PBEsol run on Sr2Bi in I4/mmm finished: density = 5.604 g/cc, average distance from each atom to its closest neighbor = 3.401 Å, a = 5.045 Å, c lattice constant = 17.89 Å, d_avg (Sr site to first-shell neighbours) = 3.744 Å [measured: density = 5.75 g/cm³ (La2Sb type, X-ray diffraction), a = 5.01, c = 17.68 Å (diffraction)]
GW (G0W0@PBEsol) run on GaP in F-43m, constrained to the GaAs lattice finished: calculated bandgap energy = 1.60 eV [measured: unstrained GaP (zincblende, F-43m): band gap = 2.25 eV (indirect)]